First-principles data

Sr2CoPdO4 [Pc, monoclinic] / r2SCAN+U / largest atomic moment 2.46 μB / magnetisation 0.00 T / lead of parallel spins over the best other order -65 meV per magnetic atom
Be4Mo2CN4 [R3m, rhombohedral] / r2SCAN / volume 8.2 Å³/atom
Au2SnO4 [C2/c] / r2SCAN+rVV10 / volume 13.5 Å³/atom
ZnMoN2 [P-6m2, hexagonal] / r2SCAN / volume 9.9 Å³/atom
TiO2(N2O4) [P-1, triclinic] / r2SCAN+U+rVV10 / net moment 0.00 μB/atom
Cu3ScO6 [P63mc, hexagonal] / r2SCAN / net moment 0.00 μB/atom
Ag2AlSn3Ge3 [P63/mmc, hexagonal] / r2SCAN / energy of formation 0.27 eV/atom
B2S3 [C2, monoclinic] / r2SCAN / volume 23.0 Å³/atom; vs experimental value: B2S3 (P21/c): volume = 20.04 Å³/atom (diffraction)
AuIn2Bi [P-3m1, trigonal] / r2SCAN+rVV10 / energy of formation -0.15 eV/atom
Cu2ZnMnIn2O6 [Pm] / r2SCAN+U / density 5.91 g/cm³ / energy above competing phases 122 meV/atom / states at Fermi level 0.07 per eV per atom
NbV4Ga3 [Im-3m] / r2SCAN, from the elastic constants / longitudinal sound speed of a polycrystal 5.30 km/s / shear sound speed of a polycrystal 2.64 km/s / Debye temperature from the elastic constants 321 K
Nb5Mn3 [Im-3m, cubic] / r2SCAN / bulk modulus 195 GPa
Li2NiSc2O5 [R3m, rhombohedral] / r2SCAN (remark: the magnetic order is undecided) / largest atomic moment 1.60 μB / magnetisation 0.23 T / lead of parallel spins over the best other order 0.0 meV per magnetic atom
Mg3GePo4 [Pm-3m, cubic] / r2SCAN / density 7.05 g/cm³ / energy above competing phases 94 meV/atom / cohesive energy 2.70 eV/atom / states at Fermi level 0.01 per eV per atom
Lu2SnO4 [C2/c, monoclinic] / PET-MAD, harmonic, on a structure that the potential relaxed and DFT didn't / lowest optical phonon at Γ (negative if imaginary) by a learned potential 68 cm⁻¹ / highest phonon at Γ without the LO shift by a learned potential 657 cm⁻¹ / lowest phonon among the waves that double the cell (negative if imaginary) by a learned potential 32 cm⁻¹ / most imaginary phonon (negative, or 0 if there is none) by a learned potential 0 cm⁻¹ / top of the phonon spectrum by a learned potential 667 cm⁻¹ / mean phonon frequency by a learned potential 291 cm⁻¹
HgNbSe3 [C2] / r2SCAN+rVV10 / largest atomic moment 0.51 μB / magnetisation 0.00 T / lead of parallel spins over the best other order -11 meV per magnetic atom
Sn2SbO6 [P-1] / r2SCAN+rVV10 / density 6.77 g/cm³ / energy above competing phases 16 meV/atom / cohesive energy 4.79 eV/atom
GdMoO5 [P21/c, monoclinic] / r2SCAN (remark: not an altermagnet) / spin polarisation of a current along its best direction 0.00 % / largest altermagnetic splitting 0.00 eV / mean altermagnetic splitting 0.000 eV
Nb4Fe4CoSb4 [P-43m, cubic] / r2SCAN+rVV10 / volume 16.4 Å³/atom
Y2RuO5(O2) [P-1, triclinic] / r2SCAN+rVV10 / energy of formation -2.38 eV/atom
Y2PtAs2 [P63mc, hexagonal] / r2SCAN / volume 22.2 Å³/atom
NiVF4 [P21/c, monoclinic] / r2SCAN+U / net moment 0.00 μB/atom
V3O4 [P2/c, monoclinic] / r2SCAN+U / energy of formation -2.37 eV/atom
YCoMnF7 [P63mc] / r2SCAN+U / volume 15.8 Å³/atom